Simulation summary

Crystal & Symmetry & Method & Remark & Volume [Å³/atom] & experiment \\
\hline
tetragonal ordered RbNa$_{0.5}$Li$_{0.5}$Te & P-4m2, tetragonal & PET-MAD-S 1.6 (machine-learned potential) & - & 34.8 & - \\
monoclinic Cu$_{2}$GeSeS$_{2}$ & Cc, monoclinic & DFT-PBEsol & - & 18.9 & - \\
PbGe3Si4C4Sn4 & C2 & DFT-PBEsol & doubtful: it relaxed to a cell whose proportions differ from the given one's by over 8% & 18.5 & - \\
triclinic HfZrVTe$_{2}$Se$_{4}$ & P1, triclinic & rVV10 & - & 26.2 & - \\
tetragonal Zr$_{2}$AgIn & P4/mmm, tetragonal & r2SCAN+rVV10 & - & 20.5 & - \\
Y4PdAg2Ga & R-3m & PET-OMAD-S (machine-learned potential) & - & 22.1 & - \\
monoclinic pentamagnesium digallide & C2/c, monoclinic & MACE-MPA-0 (machine-learned potential) & - & 20.7 & Mg5Ga2 (Ibam): volume 20.68 Å³/atom (diffraction) \\
tetragonal Li$_{4}$NpO$_{5}$ & I4/m, tetragonal & DFT-PBEsol & - & 9.7 & - \\
hexagonal Ba$_{3}$Mg$_{3}$In$_{2}$Ge & P-62m, hexagonal & DFT-r2SCAN & - & 33.0 & - \\
Sr2MgS2I2 & I4/mmm & DFT-r2SCAN & - & 29.6 & - \\
Ta4VMo & I4/mmm & N12 & - & 16.5 & - \\
tetragonal Zr$_{4}$MoGe$_{3}$ & I4/mcm, tetragonal & DFT-r2SCAN & - & 18.5 & - \\
rhombohedral ordered Cd$_{0.4}$Zn$_{0.6}$S$_{0.4}$Te$_{0.6}$ & R3m, rhombohedral & Stillinger-Weber (force field) & - & 26.7 & - \\
tetragonal ordered Mg$_{0.5}$Hg$_{0.5}$Se & I-42d, tetragonal & SevenNet-0 (machine-learned potential) & - & 29.0 & - \\
tetragonal ordered Ge$_{0.375}$Si$_{0.625}$ & I-42m, tetragonal & GFN1-xTB (tight binding) & - & 22.8 & - \\
orthorhombic Ba$_{2}$HgAs$_{2}$ & Cmc2$_{1}$, orthorhombic & DFT-HSE06 & - & 32.6 & - \\
monoclinic Sc$_{2}$VFeO$_{6}$ & P2$_{1}$/c, monoclinic & DFT-r2SCAN & - & 10.3 & - \\
tetragonal ordered LaGa$_{0.8}$Al$_{0.2}$ & P4/mmm, tetragonal & DFT-r2SCAN & - & 27.0 & - \\
Y8O3N & C222 & SevenNet-0 (machine-learned potential) & - & 20.3 & - \\
triclinic Cd$_{4}$MgZnS$_{6}$ & P1, triclinic & DFT-r2SCAN & - & 23.8 & - \\
tetragonal FeGa$_{4}$In & I4/mcm, tetragonal & DFT-PBEsol & - & 17.1 & - \\
triclinic Cu$_{2}$HPS$_{4}$ & P1, triclinic & DFT-PBEsol & - & 16.3 & - \\
tetragonal CaPbS$_{2}$ & P4/mmm, tetragonal & MACE-MPA-0 (machine-learned potential) & - & 25.5 & - \\
orthorhombic Ti$_{5}$C$_{4}$O & Immm, orthorhombic & DFT-r2SCAN & - & 10.1 & - \\